Simulation summary

Task: estimate the optB88-vdW result for Tl3In2Cl2Br3 (Cm).
Answer: formation enthalpy -1.12 eV atom⁻¹

Task: estimate the evGW0@r²SCAN result for CaCd2As2 (P-3m1).
Answer: computed E_gap 0.97 eV

Q: What does PBEsol give for RbGaH4 (F-43m)?
A: The minimum optical phonon frequency ω_min at the Γ point (imaginary modes negative) is 80.25 cm⁻¹, the average ε_∞ is 2.827, the long-wavelength index of refraction (isotropic average) is 1.681 and the double refraction (n_e − n_o) is 0.000.

Q: What does r²SCAN give for AcZn2VN4 (I-42m) (ε = +2% along [001], all other strain components zero)?
A: The computed smallest direct gap is 1.835 eV.

Task: estimate the r²SCAN+rVV10 result for FeC2N2S2 (P-1) (remark: doubtful: the cell isn't fully relaxed).
Answer: V/N 16.0 A^3/atom
Experimentally, FeC2N2S2 (C2/m) has a volume of 16.92 Å³/atom (10 K, diffraction).

Q: What does HSE06 give for KLiTlSb (R3m) (on the lattice of RbLiTlSb)?
A: The computed smallest direct gap is 1.274 eV.

Q: What does r²SCAN give for BaTiO3 (R-3)?
A: The average ε_∞ is 4.523, the long-wavelength index of refraction (isotropic average) is 2.127 and the double refraction (n_e − n_o) is -0.146.
As measured, BaTiO3 (P4mm) has an electronic permittivity of 5.8 (from n squared). As measured, BaTiO3 (perovskite) has a refractive index of 2.4 (optical). As measured, BaTiO3 (tetragonal, P4mm) has a size of the birefringence of 0.055 (single crystal, at 589 nm, 298 K, optically negative, nc < na).

Q: What does PET-OMat-S (machine-learned potential) give for RbNaZn2Sb2 (P-3m1) (remark: without LO-TO splitting)?
A: The highest phonon wavenumber at q = 0 (without LO–TO splitting) is 192 cm⁻¹.

Q: What does r²SCAN+D4 give for Rb3SeO4H (P-43m) (remark: without LO-TO splitting)?
A: The highest phonon wavenumber at q = 0 (without LO–TO splitting) is 852 cm⁻¹.

Q: What does r²SCAN give for MgZrAg (P6_3/mmc)?
A: The DOS near E_F (about ±0.2 eV) is 0.513 states/eV per atom, the ħω_p (directional average) is 3.971 eV, the ħω_p,ab is 2.390 eV, the c-axis unscreened plasma energy is 5.990 eV, the directionally averaged resistivity–mean free path product is 16.77 10⁻¹⁶ Ω m² and the in-plane ρ_0 × λ (⊥ c) is 31.92 10⁻¹⁶ Ω m².

Task: estimate the PBEsol result for BaCdO2 (P3121).
Answer: VRH shear modulus G 17.46 GPa, Young's modulus E in the Hill approximation 48.66 GPa, C11 105.7 GPa, C12 74.97 GPa, C13 57.47 GPa and C33 96.52 GPa

Q: What does vdW-DF-C09 give for Hg3Zn2Al (Cmmm) (remark: doubtful: it relaxed to a cell whose proportions differ from the given one's by over 8%)?
A: The DOS near E_F (about ±0.2 eV) is 0.279 states/eV per atom.

Q: What does PBEsol give for Y3InSc4Te4 (I4mm)?
A: The DOS near E_F (about ±0.4 eV) is 0.899 states/eV per atom and the maximum zone-centre vibrational frequency of the computational cell is 268.2 cm⁻¹.

Q: What does PBEsol give for Rb2SrIn (P4/mmm)?
A: The formation enthalpy is 0.18 eV atom⁻¹.

Q: What does PBEsol give for Mo2SiP (P4mm)?
A: The V/N is 13.6 A^3/atom.

Task: estimate the r²SCAN result for Ca4AsSbO (I4mm) (-0.8% (100) biaxial strain).
Answer: minimum optical phonon frequency ω_min at the Γ point (imaginary modes negative) 92.06 cm⁻¹

Q: What does r²SCAN give for CsCl-type FeSi?
A: The average electron speed at the Fermi level is 1.529 10⁵ m/s.

Q: What does PBEsol give for MnFe2Si (Fm-3m) (ε = +1.5% along [001], all other strain components zero)?
A: The net spin moment is 0.75 Bohr magnetons per atom.
Experimentally, unstrained MnFe2Si (Fm-3m) has a saturation moment per atom of 0.525 μB (magnetization).

Q: What does PET-OMAD-S (machine-learned potential) give for LiNbO3-type ZnGeO3 (ε = +2% along [11-20], all other strain components zero)?
A: The strain energy per atom is 4.469 meV/atom and the uniaxial stress (tension positive) is 7.294 GPa.

Q: What does r²SCAN give for NiPt3Cu8 (P-3m1)?
A: The DOS near E_F (about ±0.4 eV) is 0.412 states/eV per atom.

Q: What does r²SCAN give for ScPtAgIn (F-43m)?
A: The crystallographic density D_x is 10.56 g/cm³, the average nearest-neighbor distance is 2.870 Å, the lattice parameter a is 6.628 Å and the mean distance between the silver site and the 8 closest atoms is 2.870 Å.

Task: estimate the rev-vdW-DF2 result for HfTi2In (Pmmm).
Answer: DOS near E_F (about ±0.2 eV) 1.349 states/eV per atom and average electron speed at the Fermi level 2.174 10⁵ m/s

Task: estimate the r²SCAN+D3(BJ)-ATM result for ordered Mg0.2Zn0.8S (I-4).
Answer: ε(0) 7.9

Q: What does SevenNet-l3i5 (machine-learned potential) give for YPd7 (Fm-3m)?
A: The aggregate compressional wave velocity V_P is 4.562 km/s, the polycrystalline transverse sound velocity is 2.108 km/s and the elastic Debye temperature θ_D is 277.2 K.

Q: What does HSE06+D3(BJ) give for TiZrSnS2Se4 (Cm) (remark: doubtful: it includes the strain energy of another functional's geometry)?
A: The mixing enthalpy with respect to C2/m TiSn2S2Se4 and C2/m TiZr2S2Se4 is 14.44 meV/atom.

Task: estimate the PBEsol+DMFT result for ordered MoS0.5Te1.5 (P-3m1) (-3% (0001) biaxial strain).
Answer: maximum dynamically screened moment of a d shell in the paramagnetic state 0.058 μB and largest instantaneous d-shell magnetic moment 1.765 μB

Task: estimate the HSE06 result for KAlS2 (P-4m2).
Answer: V/N 26.1 A^3/atom

Task: estimate the r²SCAN+D4 result for CuAgSe4O10 (P-1).
Answer: computed E_gap 0.55 eV

Q: What does PET-MAD-S 1.6 (machine-learned potential) give for NaInTiF6 (P312)?
A: The VRH shear modulus G is 7.78 GPa, the Young's modulus E in the Hill approximation is 21.28 GPa, the C11 is 43.32 GPa, the C12 is 32.08 GPa, the C13 is 15.41 GPa and the C33 is 34.93 GPa.

Task: estimate the HSE06 result for Zn3SiGe2P6 (C2).
Answer: V/N 19.7 A^3/atom

Q: What does rVV10 give for W3SSe5 (P3m1)?
A: The bulk modulus K is 48 GPa.

Q: What does HSE06 give for BaSrCaMoO6 (F-43m)?
A: The computed E_gap is 3.52 eV.